| formula | space group | system | measured | method | remark | calculated bandgap [eV] |
|---|---|---|---|---|---|---|
| ZnPb₃S₃Se | Pmmm, #47 | - | - | DFT-HSE06 | - | 0.0 |
| In₄NSb₃ | R3m, #160 | at 6 GPa | - | DFT-r2SCAN | - | 0.0 |
| CsMg₄SbAs₂ | P4/mmm, #123 | - | - | DFT-HSE06 | - | 1.6 |
| galena (PbS) | - | +0.5% biaxial strain in the (110) plane | unstrained PbS (NaCl type, Fm-3m): band gap = 0.42 eV (300 K, direct) | PBEsol+SOC | doubtful: the gap is so narrow that the bands may be crossed or inverted | 0.1 |
| 6R-TaSe₂ | - | at 1.5 GPa | TaSe2 (phase not stated) at ambient pressure: band gap = 0 eV (a metal, no gap) | r2SCAN+D3(BJ)-ATM | - | 0.0 |
| PtAuAg₂ | R-3m, #166 | -2.4% uniaxial strain along [0001] | - | BEEF-vdW | - | 0.0 |
| IrNi₃Cu₂ | P-3m1, #164 | - | - | PBEsol+DMFT | - | 0.0 |
| CaPS₃ | R-3, #148 | +4.5% uniaxial strain along [1-100], other dimensions held | - | HSE06+D3 | - | 3.8 |
| RuAl₂ | Fddd, #70 | +2% biaxial strain in the (001) plane | unstrained RuAl2 (Fddd): band gap = 0.3 eV (polycrystal, 95% dense, Arrhenius fit of resistivity above 500 K) | HSE12 | - | 0.9 |
| Ru5Mo3 | P4/mmm | - | - | DFT-HSE06 | - | 0.0 |
| Pd₃GeSe₅ | R3, #146 | - | - | r2SCAN-L | - | 0.0 |
| MgHgZn2Te4 | Amm2 | +2% biaxial strain in the (010) plane | - | MN12-SX | - | 1.1 |